First-principles data

Calculations on BP (P-6m2) (+1% biaxial strain in the (0001) plane) with LDA yield a lowest optical-branch frequency at the BZ center (negative for an imaginary mode) of 41.15 cm-1. Calculations on WVC2 (Pmm2) with MACE-MPA-0 (machine-learned potential) yield a bulk modulus of 398 GPa. With PBE, we obtain for L12 PtFe3 an electronic DOS in a window of about ±0.2 eV centered on the Fermi energy of 1.140 states/eV per atom, an average band velocity magnitude at EF of 3.185 10⁵ m/s, a DOS spin polarization near EF of -37.42 % and a max. atomic spin moment ms of 2.620 Bohr magnetons. Measurements on it find an ordered moment of 2.7 μB (Cu3Au type, for Fe, 4.2 K, atomically ordered). With PBEsol, we obtain for LuLaK2Te4 (C2/m, monoclinic) (remark: doubtful) an electron effective mass of 0.49 m₀. Calculations on IrTiSi2 (P2_1/m, monoclinic) (ε_[001] = +2.25%, uniaxial) with PBEsol yield a V/N of 14.0 Å3/atom. With LAK, we obtain for TiSi3O8 (C2/m) a mh* (harmonic average over directions) of 1.523 m₀. Calculations on Zn3Mg2O5 (R3m, rhombohedral) with LDA yield an electron effective mass of 0.24 m₀. With PBEsol, we obtain for tetragonal strontium titanate (+1.5% biaxial strain in (001), no Poisson relaxation) a lowest optical-branch frequency at the BZ center (negative for an imaginary mode) of -155.1 cm-1, an average high-frequency dielectric constant of 6.417 and an isotropically averaged refractive index n(λ → ∞) of 2.533. Experimentally, unstrained SrTiO3 (Pm-3m) has a refractive index of 2.4254 (at 560 nm, 293 K). Experimentally, unstrained SrTiO3 (perovskite, Pm-3m) has an electronic permittivity of 5.2. Calculations on Ge3SSeTe (P3m1, trigonal) with LDA yield an enthalpy of formation of -0.21 eV/atom. With LDA, we obtain for SnTiPb2O6 (P4mm, tetragonal) (ε_[110] = -2%, uniaxial) (remark: doubtful: it relaxed to a cell whose proportions differ from the given one's by over 8%) a theoretical Eg of 1.38 eV. With r²SCAN+rVV10, we obtain for ZrTe2 (Pa-3) (remark: doubtful: it includes the strain energy of another functional's geometry) a total energy relative to the octahedrally coordinated 1T polytype of 275.2 meV/atom. Calculations on GaAl3P4 (P-43m, cubic) (+1.5% strain along [001], no Poisson relaxation) with SCAN yield a theoretical minimum direct energy gap of 1.904 eV.